DFT results

In experiments on KSbS2 (C2/c), the thermal conductivity is 1.58 W/(m K) (300 K). r2SCAN meta-GGA predicts that KSbS2 (space group C2/c, no. 15) has a lowest Γ-point phonon frequency excluding acoustic modes (imaginary reported as negative) of 50.44 cm⁻¹, a directionally averaged lattice thermal conductivity κL at 300 K of 1.396 W m-1 K-1 and a mean κ_lat of the monoisotopic crystal at T = 300 K of 1.400 W m-1 K-1.
GGA-PBEsol gives Mg2CdZnS4 (space group P-4m2, no. 115) a lowest Γ-point phonon frequency excluding acoustic modes (imaginary reported as negative) of 52.37 cm⁻¹, an orientationally averaged electronic relative permittivity εr,∞ of 5.065, a directionally averaged lattice thermal conductivity κL at 300 K of 9.210 W m-1 K-1, a κL (⊥ c, 300 K) of 10.54 W m-1 K-1, a lattice thermal conductivity in the c direction at 300 K of 6.561 W m-1 K-1 and a mean κ_lat of the monoisotopic crystal at T = 300 K of 9.501 W m-1 K-1.